DFT results

We ran G0W0+BSE on AlVO4 in F-43m and found that its binding energy E_bind of the lowest momentum-direct exciton is 2.853 eV, its lowest optically allowed excitonic transition energy is 4.742 eV and its real part of the complex refractive index at 589 nm with excitonic effects is 1.605.
When NbMo3 in Fm-3m is calculated with DFT-PBEsol, the volume is 15.8 Å³ per atom.
When Sc3Zn2In in P4/mmm is calculated with DFT-HSE06 (remark: doubtful: it includes the strain energy of another functional's geometry), the ΔHf is -0.45 eV/atom.
We ran DFT (LDA) on VIrGe in F-43m and found that its volume is 15.7 Å³ per atom.
We ran r²SCAN+D4 on Sr4TeSe3 in R-3m and found that its static dielectric constant is 10.4.
When TaMo2Si6 in C222 is calculated with OFR2, the density of states N(E) averaged over approximately EF ± 0.2 eV is 0.286 states/eV per atom.
We ran Vashishta (force field) on InP in P42/mnm and found that its volume is 27.6 Å³ per atom. As measured, InP (F-43m) has a volume of 25.41 Å³/atom (diffraction).
We ran optB86b-vdW on Sn2TaNbO7 in Cm (+2% uniaxial strain along [001]) and found that its calculated smallest direct gap is 1.939 eV.
We ran HSE12 on SrAg4 in I4/mmm and found that its volume is 23.1 Å³ per atom.
We ran DFT (LDA) on AuTlBr4 in C2/m (-0.75% (010) biaxial strain) (remark: doubtful: differences from other cells or methods may come from unequal k-meshes, smearings or other settings; without LO-TO splitting) and found that its maximum zone-center phonon frequency (no LO-TO splitting) is 236 cm-1.
We ran DFT-r2SCAN on Sc3Zn2Al in P-3m1 and found that its density of states N(E) averaged over approximately EF ± 0.2 eV is 0.696 states/eV per atom.
We ran HSE06+D3 on ZrSnSSe3 in P3m1 (pressurized to 0.5 GPa) and found that its volume is 25.0 Å³ per atom.
We ran DFT-r2SCAN on AuIn in I41/amd and found that its volumetric mass density is 12.74 g cm⁻³, its mean nearest-neighbour distance is 3.023 Å, its lattice parameter along the a axis is 4.275 Å, its c is 8.894 Å and its ⟨d⟩ from the In site to its 12 NNs is 3.064 Å.
When PdIn2 in Fm-3m is calculated with DFT-PBEsol, the c44 is 28.84 GPa, the Voigt-Reuss-Hill Poisson ratio ν_VRH is 0.363, the longitudinal acoustic velocity (polycrystalline average) is 3.833 km/s, the vt (polycrystal) is 1.776 km/s and the Debye temperature from elastic constants is 214.5 K.
When YScAuAg in P4mm is calculated with PET-MAD-S 1.6 (machine-learned potential), the polycrystalline shear modulus in the Voigt-Reuss-Hill approximation is 31.80 GPa, the aggregate Young's modulus Y (VRH) is 84.20 GPa, the c11 is 109.9 GPa, the c12 is 64.95 GPa, the c13 is 61.43 GPa and the c33 is 122.8 GPa.
When AlB2N3 in I-4m2 (+1.5% biaxial strain in the (110) plane) is calculated with SevenNet-0 (machine-learned potential), the volume is 7.5 Å³ per atom.
We ran BLYP on Mg2CdZnO4 in P4mm (-1.5% (001) biaxial strain) (remark: doubtful: it relaxed to a cell whose proportions differ from the given one's by over 8%) and found that its E_strained − E_unstrained is 0.318 meV per atom and its average of the two in-plane principal stresses (tension taken as positive) is -0.097 GPa.
We ran r²SCAN+SOC on V2CGe in R3m and found that its volume is 11.7 Å³ per atom.
When In2AlGaSe4 in P1 is calculated with DFT-r2SCAN, the ΔHf is -0.69 eV/atom.
We ran rev-vdW-DF2 on Pb3SeTe2 in Immm (on the lattice of Ba3SeTe2) and found that its lowest zone-center optical phonon frequency (negative if imaginary) is -73.60 cm-1.
When AuMg3Zn2 in Amm2 is calculated with DFT-HSE06, the bulk modulus is 63 GPa.
When Ni4N in Pm-3m (-1.6% biaxial strain in the (001) plane) is calculated with OFR2, the density of states N(E) averaged over approximately EF ± 0.2 eV is 1.532 states/eV per atom, the spin polarisation of the electronic states near the Fermi level is -40.97 %, the maximum atom-resolved spin moment is 0.658 μ_B, the E_strained − E_unstrained is 7.392 meV per atom and the average of the two in-plane principal stresses (tension taken as positive) is -7.934 GPa.
When MoO2 in P42/mnm (on the lattice of VO2) is calculated with DFT-r2SCAN, the density of states N(E) averaged over approximately EF ± 0.2 eV is 0.529 states/eV per atom.
When Ti2Si in P4/nmm is calculated with DFT-PBEsol, the ρ(300 K) is 43.4 μΩ cm.
When SnSi4Ge2C in Pm (+2% biaxial strain in the (001) plane) is calculated with DFT-r2SCAN, the lattice parameter along the a axis is 6.335 Å, the b-axis length is 3.855 Å, the c is 6.585 Å, the volumetric mass density is 4.009 g cm⁻³, the mean nearest-neighbour distance is 2.197 Å and the smallest first-neighbour distance of silicon is 1.889 Å.
We ran LAK on CrB-type ZrPd and found that its calculated band gap is 0.00 eV.
When FrRbK2OI2 in I4mm is calculated with DFT-PBEsol, the volume is 38.4 Å³ per atom.
When InGaAlSb3 in Cm is calculated with DFT-PBEsol, the bulk modulus is 49 GPa.
When 4Hb-TaS2 in P63/mmc (-1% biaxial strain in the (0001) plane) is calculated with r²SCAN+D3(BJ), the lattice parameter along the a axis is 3.308 Å, the c is 23.85 Å, the volumetric mass density is 7.203 g cm⁻³, the mean nearest-neighbour distance is 2.457 Å, the smallest first-neighbour distance of sulfur is 2.453 Å and the largest S–ligand distance in the first coordination shell is 2.461 Å. Measurements on unstrained TaS2 (4Hb, P63/mmc) find a = 3.332, c = 23.62 Å. Measurements on unstrained TaS2 (hexagonal) find a density of 6.86 g/cm³ (298 K).
When GaB2As2Sb in P3m1 is calculated with DFT-r2SCAN, the calculated band gap is 0.54 eV.
When Sr2IrCd in Cm (+0.75% (001) biaxial strain) is calculated with MACE-MPA-0 (machine-learned potential) (remark: without LO-TO splitting), the maximum zone-center phonon frequency (no LO-TO splitting) is 161 cm-1.
We ran DFT-PBEsol on Al3PAs2 in I-4m2 and found that its ΔHf is -0.47 eV/atom.